Hf2MoC3 (space group P-3m1, No. 164) / PET-OMat-S (machine-learned potential) / cell volume per atom: 11.7 Å3/atom
ZrSe (space group P4/nmm, No. 129) / SevenNet-l3i5 (machine-learned potential) / cell volume per atom: 21.4 Å3/atom
RuRh3Au4 (space group C222, No. 21) / r²SCAN / cell volume per atom: 15.5 Å3/atom
ordered Cs0.5Rb0.5HS (space group Pm, No. 6), ε_biax = +0.75% in the (100) plane / GGA-PBEsol / cell volume per atom: 27.9 Å3/atom
LaBi2O4I (space group P4/mmm, No. 123) / r2SCAN-L / cell volume per atom: 19.7 Å3/atom; vs experimental value: volume 19.32 Å³/atom (diffraction)
MoCuAl (space group P4/nmm, No. 129) / r2SCAN+SOC / cell volume per atom: 14.0 Å3/atom
CoPd7 (space group Fm-3m, No. 225) / PET-OMat-S (machine-learned potential) / cell volume per atom: 14.9 Å3/atom
TiIr7 (space group Fm-3m, No. 225), ε_biax = +1% in the (001) plane / GGA-PBEsol / cell volume per atom: 14.2 Å3/atom
SnBeSeTe (space group P6_3mc, No. 186) / r2SCAN+rVV10 / cell volume per atom: 26.7 Å3/atom
Ga2AlBSb4 (space group P3m1) / OFR2 / cell volume per atom: 25.9 Å3/atom
Pt2CuAl (space group I4/mmm, No. 139) / PET-OMAD-S (machine-learned potential) / cell volume per atom: 13.6 Å3/atom
HfIrCu (space group Cmcm, No. 63), ε_biax = -0.8% in the (010) plane / r²SCAN / cell volume per atom: 16.0 Å3/atom
tetragonal SnP / OFR2 / cell volume per atom: 22.0 Å3/atom
ordered Cd0.2Hg0.8S0.2Se0.2Te0.6 (space group Cm, No. 8) / HISS / cell volume per atom: 31.3 Å3/atom
ZrTaRu2 (space group Fm-3m, No. 225) / HSE / cell volume per atom: 16.3 Å3/atom
RbKZnO2 (space group I4mm, No. 107) / rMS-RPBEl / cell volume per atom: 24.1 Å3/atom
Ag3Cu (space group I4/mmm) / TM / cell volume per atom: 15.5 Å3/atom
GaAl2Sb3 (space group Cmc21) / r2SCAN+D3(BJ)-ATM / cell volume per atom: 28.9 Å3/atom
ordered In0.25Ga0.75P (space group P3m1, No. 156) / GGA-PBEsol / cell volume per atom: 21.4 Å3/atom
NaKSe (space group F-43m, No. 216) / HSE / cell volume per atom: 32.6 Å3/atom; vs experimental value: NaKSe (Pnma): volume 28.00 Å³/atom (diffraction)
GaIn2BP4 (space group Pm, No. 6) / HSE / cell volume per atom: 20.2 Å3/atom
Ca2Rh3Mg (space group R-3m, No. 166) / r²SCAN / cell volume per atom: 18.5 Å3/atom
BaNiBiO6 (space group P312, No. 149) / HSE / cell volume per atom: 15.2 Å3/atom
ordered GaAlTe1.5Se1.5 (space group Cm, No. 8) / optB86b-vdW / cell volume per atom: 26.1 Å3/atom